Computed values

β-Si3N4 [P63/m], started as P63/m by non-SCC DFTB (tight binding) -> atomic volume 10.5 A^3/atom; vs measured: volume = 10.39 Å³/atom (200 K, diffraction)